With HSE06, we obtain for CsFeSe2 (C2/c, #15) a computed E_g^dir of 2.43 eV and a mass density of 4.17 g/cm³.
Calculations on ZnInSnN3 (Cm, #8) with HSE06 yield a computed E_g^dir of 0.75 eV.
Calculations on KLi2FeF6 (I4mm, #107) with r2SCAN+U yield a computed E_g^dir of 3.07 eV.
Calculations on Ta3O4 (P-31m, #162) with HSE06 yield a computed E_g^dir of 1.78 eV.
With r2SCAN, we obtain for NaNi2FeO6 (P1, #1) a computed E_g^dir of 0.54 eV.
Calculations on rubidium tin iodide (RbSnI3) (P213, #198) with r2SCAN+rVV10 yield a computed E_g^dir of 2.48 eV.
With HSE06, we obtain for Be3SiB2 (I-42d, #122) a computed E_g^dir of 0.47 eV.
With r2SCANh, we obtain for Lu2AgTaO6 (R3) a computed E_g^dir of 4.36 eV and a mass density of 9.31 g/cm³.
Calculations on thorium oxyselenide (ThOSe) (P4/nmm, #129) with HSE06 yield a computed E_g^dir of 1.57 eV. Experiment gives it a band gap of 1.65 eV (single crystal, single-crystal optical absorption).
Calculations on LiYCl2 (P63/mmc, #194) (NSP calculation) with r2SCAN yield a computed E_g^dir of 0.95 eV.
With HSE06, we obtain for NaAl(CO3)2 (R-3, #148) a computed E_g^dir of 7.48 eV.
With r2SCAN, we obtain for perovskite cesium calcium chloride a computed E_g^dir of 6.36 eV.
With PBE, we obtain for CuMnO2 (C2/m, #12) a computed E_g^dir of 0.92 eV.
Calculations on Au2SiS4 (P2/m, #10) with HSE06 yield a computed E_g^dir of 1.72 eV.
Calculations on Cu2ZnTiTe4 (I-42m, #121) with HSE06 yield a computed E_g^dir of 1.31 eV.
Calculations on Mg4BeH4(BH4)6 (P-4, #81) with r2SCAN yield a computed E_g^dir of 6.76 eV.